Calculated properties

## Cr3F7 (P2_1/m)
r2SCAN+U results
calculated min. direct gap: 1.99 eV

## Cr2O8SbW (P2)
DFT-r2SCAN results
net magnetic moment μ: 0.00 μB per atom

## BaMnZnAs2 (P4/nmm)
r2SCAN+rVV10 results
ρ_calc: 5.94 g/cc
decomposition energy (negative if stable): 15 meV/atom
cohesive energy per atom: 3.61 eV per atom

## Cr2O4Si (Fddd)
DFT-r2SCAN results
net magnetic moment μ: 0.00 μB per atom

## CoF6Fe (Imma)
r2SCAN+U results
mean atomic volume: 16.9 Å^3/atom

## In2Nb (P4/nmm)
DFT-r2SCAN results
net magnetic moment μ: 0.00 μB per atom

## Br6Mg2Th (P3m1)
DFT-HSE06 results
calculated band-gap energy: 0.67 eV

## Al2As4Ca3 (C2/c)
diffusion Monte Carlo on cohesion (with LDA's fixed nodes, against r2SCAN+rVV10) results
diffusion Monte Carlo correction to the cohesive energy: -0.33 eV per atom

## Ho4OsCu3 (Pm)
DFT-r2SCAN results
mean atomic volume: 20.9 Å^3/atom

## Co4SnZr3 (I4/mmm)
DFT-r2SCAN results
ρ_calc: 8.10 g/cc
cohesive energy per atom: 5.24 eV per atom
density of states at the Fermi level: 0.347 per eV per atom

## LiNiSiZn (F-43m)
DFT-r2SCAN results
net magnetic moment μ: 0.00 μB per atom

## GeO6Si2 (C2)
DFT-PBE results
mean atomic volume: 13.7 Å^3/atom

## HKO4S (Pna2_1)
DD-r2SCANH results
lowest direct band-to-band transition energy minus band gap in DD-r2SCANH: 0.03 eV

## AuI4Li (P2_1/c)
HSE06+D3 results
formation energy per atom: -0.47 eV per atom

## BiCaI3 (P2_1/m)
r2SCAN+rVV10 results
mean atomic volume: 40.2 Å^3/atom

## ReB2-type B2W
DFT-r2SCAN results
modulus of rigidity (G): 275 GPa
modulus of elasticity: 643 GPa

## Ac2O2S (P-3m1)
GW (G0W0@r2SCAN) results
calculated band-gap energy: 4.64 eV

## BaCl5Tl3 (I4/mmm)
DD-RSH-CAM with spin-orbit coupling results
calculated band-gap energy: 4.39 eV

## Ca7Ni4Sn13 (P4/m)
DFT-r2SCAN results
mean atomic volume: 24.0 Å^3/atom
observed: volume 24.01 Å³/atom (diffraction)

## As2Cl6O2 (C2/m)
r2SCAN+rVV10 results
mean atomic volume: 24.6 Å^3/atom

## Ba3O9Y4 (R32)
DFT-r2SCAN results
mean atomic volume: 17.1 Å^3/atom

## La2NiGaO6 (P21/c)
r2SCAN+U results
ρ_calc: 7.14 g/cc
decomposition energy (negative if stable): 27 meV/atom

## HfSb4Zr4 (P-6c2)
r2SCAN+rVV10 results
mean atomic volume: 21.9 Å^3/atom

## AcO3Sc (Pnma), spin-unpolarized
r2SCAN+U results
mean atomic volume: 13.9 Å^3/atom

## LuAgAu2O4 (P-1)
vdW-DF3-opt2 results
formation energy per atom: -1.24 eV per atom

## Eu2Nb2O7 (Fd-3m)
DFT-r2SCAN results
maximum local magnetic moment: 6.43 μB
saturation magnetization: 1.10 T
abs((N_↑ − N_↓)/(N_↑ + N_↓)) at EF: 100 %
energy of the lowest non-ferromagnetic order relative to the ferromagnetic state: 20 meV per magnetic atom

## Ca2HgO6W (P2_1/c)
DFT-HSE06 results
calculated band-gap energy: 3.13 eV

## Li18Ge4O17 (I-4)
a learned potential, on a structure that the potential relaxed and DFT didn't results
equilibrium volume V0 from ML force field relaxation only (no DFT relaxation): 9.39 Å^3/atom
MLIP formation energy (MLIP-relaxed structure, no DFT relaxation): -2.211 eV per atom
MLIP energy above competing phases (MLIP-relaxed structure, no DFT relaxation): 57 meV/atom

## AlCrTe4V (Pmc2_1)
DFT-r2SCAN results
mean atomic volume: 28.1 Å^3/atom

## Cu2NbO8Sr2Y (P4/mmm)
DFT-r2SCAN results
mean atomic volume: 12.5 Å^3/atom

## claudetite II (As2O3)
HSE06+D3 results
calculated band-gap energy: 4.48 eV
observed: band gap 4.0 eV (monoclinic)

## BiIO2Sr (C2/m)
r2SCAN+rVV10 results
mean atomic volume: 22.7 Å^3/atom
observed: BiIO2Sr (Cmcm): volume 22.80 Å³/atom (diffraction)